DFT results

crystal; method; lattice constant a [Å]; lattice constant c [Å]; density [g/cm³]; mean distance to the nearest neighbour [Å]; shortest distance from O to its first shell of neighbours [Å]; longest distance from O to its first shell of neighbours [Å]; lab value
paraelectric lithium niobate; PBEsol; 5.184; 13.64; 4.642; 1.972; 1.971; 1.979; "a = 5.138, c = 13.499 Å (diffraction); LiNbO3 (R3c): density 4.64 g/cm³ (298 K)"